Computed values

1. orthorhombic Ca<sub>2</sub>Ge: HSE06 volume 28.2 Å³ per atom; vs experiment: Ca2Ge (P63mc): volume 31.39 Å³/atom (diffraction)
2. ZnSc<sub>2</sub>S<sub>4</sub> thiospinel: PBEsol volume 20.1 Å³ per atom
3. CsCdAuS<sub>2</sub> (Cmme): HSE06 volume 29.7 Å³ per atom; vs experiment: volume 27.93 Å³/atom (diffraction)
4. alpha-TeO2 (P41212): rVV10 volume 15.3 Å³ per atom; vs experiment: volume 14.66 Å³/atom (diffraction)
5. pyrochlore Sn<sub>2</sub>Ta<sub>2</sub>O<sub>7</sub>: r2SCAN+rVV10 volume 13.5 Å³ per atom; vs experiment: volume 13.04 Å³/atom (diffraction)
6. alpha-KHF<sub>2</sub>: rVV10 volume 13.3 Å³ per atom; vs experiment: volume 13.68 Å³/atom (diffraction)
7. Cs<sub>5</sub>P<sub>5</sub>Se<sub>12</sub> (P-4): HSE06 volume 35.9 Å³ per atom; vs experiment: volume 33.46 Å³/atom (292 K, diffraction)
8. Li<sub>2</sub>In<sub>2</sub>GeSe<sub>6</sub> (Cc): PBEsol volume 25.4 Å³ per atom; vs experiment: volume 25.68 Å³/atom (296 K, diffraction)
9. tetragonal CeRu₂Si₂ (No. 139): PBE volume 17.1 Å³ per atom; vs experiment: volume 17.15 Å³/atom (diffraction)
10. CeRh3 (Pm-3m): RPBE volume 17.1 Å³ per atom; vs experiment: volume 16.28 Å³/atom (diffraction)
11. Ba (Im-3m): AM05 volume 61.0 Å³ per atom; vs experiment: volume 62.50 Å³/atom (5 K, diffraction)
12. half-Heusler HfPdSn: BLYP volume 22.5 Å³ per atom; vs experiment: volume 20.83 Å³/atom (diffraction)